First-principles data

* K₂HgGeSe₄ (I4̄2m): HSE06 cell parameter a 8.122 Å, c 6.930 Å, volumetric mass density 4.848 g/cm^3, mean nearest-neighbor separation 2.673 Å
* RaIn₂Br₆ (R3): r2SCAN+D3(BJ) cell parameter a 7.329 Å, c 23.21 Å, volumetric mass density 4.314 g/cm^3, mean nearest-neighbor separation 2.663 Å, mean In–neighbor distance (4 nearest neighbors) 2.620 Å
* BeZn3O4 (I-42m): HSE06 cell parameter a 4.386 Å, c 8.636 Å, volumetric mass density 5.381 g/cm^3, mean nearest-neighbor separation 1.783 Å, shortest bond length from Be to its first coordination sphere 1.668 Å, longest Be–neighbour distance in the first coordination sphere 1.668 Å
* GeSi₂ (I4̄m2): r2SCAN cell parameter a 3.898 Å, c 16.49 Å, volumetric mass density 3.414 g/cm^3, mean nearest-neighbor separation 2.379 Å, shortest bond length from Ge to its first coordination sphere 2.393 Å, longest Ge–neighbour distance in the first coordination sphere 2.397 Å
* TiNbSe4 (P2/m), +1% biaxial strain in the (001) plane: r2SCAN+D3(BJ) cell parameter a 6.144 Å, b 3.538 Å, c 6.112 Å, volumetric mass density 5.707 g/cm^3, mean nearest-neighbor separation 2.567 Å, shortest bond length from Ti to its first coordination sphere 2.558 Å
* Ga₃AlP₂As₂ (P3m1), uniaxial strain ε = +0.8% along [11̄00]: r2SCAN cell parameter a 3.944 Å, c 12.91 Å, volumetric mass density 4.298 g/cm^3, mean nearest-neighbor separation 2.392 Å, shortest bond length from Al to its first coordination sphere 2.390 Å, longest Al–neighbour distance in the first coordination sphere 2.465 Å
* rocksalt CdS (Fm3̄m), uniaxial strain ε = +1% along [111]: r2SCAN cell parameter a 5.467 Å, volumetric mass density 5.873 g/cm^3, mean nearest-neighbor separation 2.734 Å, shortest bond length from S to its first coordination sphere 2.734 Å, longest S–neighbour distance in the first coordination sphere 2.734 Å, average transverse strain -0.303 % [measured: unstrained CdS (Fm-3m): a = 5.464 Å (powder); unstrained CdS (hexagonal, P63mc): density = 4.82 g/cm³ (298 K)]
* ordered Sn₀.₁₂₅Si₀.₈₇₅ (R3m), -3% biaxial strain parallel to (0001): r2SCAN cell parameter a 3.825 Å, c 39.35 Å, volumetric mass density 3.151 g/cm^3, mean nearest-neighbor separation 2.358 Å, shortest bond length from Sn to its first coordination sphere 2.481 Å, longest Sn–neighbour distance in the first coordination sphere 2.585 Å